DFT results

1. ordered Ta₀.₅Nb₀.₅Co₃ (No. 187): SCAN calculated bandgap energy 0.00 eV
2. Nb3MoO8 (Cmmm), -1% biaxial strain in the (100) plane: GGA-PBEsol calculated bandgap energy 0.00 eV
3. cubic perovskite TiBaO₃, applied [001]–[110] shear of +2.4%: GGA-PBEsol calculated bandgap energy 1.70 eV [observed: unstrained TiBaO3 (Pm-3m): band gap 3.41 eV (thermal gap from high-temperature equilibrium conductivity (above 600 C), conductivity minimum vs PO2)]
4. CrSb2 (Pnn2): revTPSS calculated bandgap energy 0.00 eV [observed: CrSb2 (marcasite, Pnnm): band gap 0.07 eV]
5. AlPN2 (P-6m2), on the lattice of AlBN2: PBEsol+D3(BJ) calculated bandgap energy 0.00 eV
6. TiSiP2I2 (Pm), at 0.5 GPa: r2SCAN+D3(BJ) calculated bandgap energy 0.00 eV
7. ordered AlP₀.₅As₀.₅ (No. 156): PBE+D4 calculated bandgap energy 1.75 eV
8. Ga2PAs (Pm), +2.4% biaxial strain in the (010) plane, other dimensions held: GLLB-SC calculated bandgap energy 1.45 eV [observed: unstrained Ga2PAs (alloy, F-43m): band gap 2.0 eV (300 K)]
9. SnHfTe₂Se₂, isolated sheet: revPBE calculated bandgap energy 0.00 eV
10. AlY₂N₃ (No. 71): HSE calculated bandgap energy 1.63 eV
11. ε-FeSi (P213): TPSS calculated bandgap energy 0.22 eV [observed: band gap 0.06 eV (cubic, single crystal, electrical resistivity)]
12. rutile NiF₂ (No. 136), +1.6% (001) biaxial strain: HSE calculated bandgap energy 5.93 eV [observed: unstrained NiF2 (P42/mnm): band gap 9.0 eV]
13. antifluorite Na₂S: DFT-LDA calculated bandgap energy 2.22 eV
14. zinc-blende SiC: GW (G0W0@PBE) calculated bandgap energy 2.22 eV [observed: band gap 2.4 eV (beta)]
15. ordered Sn₀.₅Ge₀.₅S (No. 31): DFT-LDA calculated bandgap energy 0.74 eV
16. TiNbSr₂O₆ (No. 123), -1.5% (001) biaxial strain: r²SCAN calculated bandgap energy 0.00 eV